Ag5F4I (I4/m, #87), biaxially strained by +0.75% in the (001) plane by GGA-PBEsol → energy relative to the unstrained cell 0.652 meV/atom, mean in-plane stress, positive in tension 0.902 GPa
Pd4AgCuAl2 (R-3m, #166) by PET-OMat-S (machine-learned potential) → volume 14.7 Å³ per atom
Cd4SnO5 (I4, #79) by MACE-MPA-0 (machine-learned potential) → shear modulus (Hill average) 21.76 GPa, Young's modulus (Hill average) 61.03 GPa, elastic constant C11 149.6 GPa, elastic constant C12 77.71 GPa, elastic constant C13 88.98 GPa, elastic constant C33 130.1 GPa
BaMg2Si2O7 (C2/c) by PET-OMAD-S (machine-learned potential) → volume 13.1 Å³ per atom [lab value: volume 13.19 Å³/atom (diffraction)]
Ti3NbC2N2 (R3m) by r²SCAN → energy of formation -1.37 eV per atom
Hf3TiBi2As2 (P3m1, #156) by GGA-PBEsol → volume 21.2 Å³ per atom
Mg6SnSiNF (F-43m, #216) by PET-MAD-S 1.6 (machine-learned potential) → energy of formation -0.80 eV per atom
LuPt5 (P6/mmm, #191) by WC → density of states within about 0.2 eV of the Fermi level 0.727 states/eV per atom
Zn5STe4 (I-4, #82) by SevenNet-0 (machine-learned potential) → bulk modulus 46 GPa
GaAlSTeSe (P1), -1.5% biaxial strain in the (100) plane, other dimensions held by SevenNet-0+D3(BJ) (machine-learned potential) → energy relative to the unstrained cell 3.607 meV/atom, mean in-plane stress, positive in tension -1.609 GPa
Nb5Al3C (P63/mcm) by SevenNet-0 (machine-learned potential) → volume 16.0 Å³ per atom
LaSrZn2Sn2 (P-3m1) by r²SCAN → volume 27.4 Å³ per atom